First-principles data

Calculations on the (010) surface plane of Ba2LaNbO6 (C2/m) (12.3 Å slab) with PBEsol yield a computed band gap of 2.94 eV.
With optB88-vdW, we obtain for a thin (110)-oriented layer of ScS (~11 Å thick, outermost Sc replaced by La) a computed band gap of 0.00 eV.
With optB86b-vdW, we obtain for a nanosheet of SnPtS4 (P2/m) (2-layer stack) a computed band gap of 1.22 eV.
With rSCAN, we obtain for Nb3S2O2 (Pm) a computed band gap of 0.00 eV.
Calculations on a sheet of C (R-3m) (3 layers) with HSEsol yield a computed band gap of 0.00 eV. As measured, C (graphene, P6/mmm) has a band gap of 0.26 eV (monolayer, film, epitaxial graphene on SiC, substrate-induced gap).
With PBE0@PBE, we obtain for the (010) surface plane of GeSi2N4 (P21/m) (4.4 Å slab) a computed band gap of 2.60 eV.
Calculations on the (11-20) surface plane of GaAlO3 (R3c) (9.8 Å slab) with HSE06@PBE yield a computed band gap of 3.97 eV. Experimentally, GaAlO3 (alloy, R-3c) has a band gap of 6.45 eV (film, XPS energy-loss onset).
With HSE06@PBE, we obtain for Cd4S3Se (P3m1) a computed band gap of 1.55 eV.
With PBE, we obtain for the (001) surface plane of CaF2 (Pnma) (10.4 Å slab) a computed band gap of 6.65 eV. Experiment gives bulk CaF2 (Fm-3m) a band gap of 11.8 eV (indirect).
With HSE06@PBE, we obtain for the (10-10) surface plane of 2H-SiC (P63mc) (H-capped slab of thickness 8.0 Å) a computed band gap of 3.99 eV. Experimentally, bulk SiC (2H, P63mc) has a band gap of 3.2 eV.
Calculations on alpha-SnSe with HSE06@PBE yield a computed band gap of 0.96 eV. When SnSe (Pnma) is measured, the band gap is 0.88 eV (B29).
With HSE06@PBE, we obtain for a nanosheet of 3R-MoS2 (2-layer stack) a computed band gap of 1.74 eV.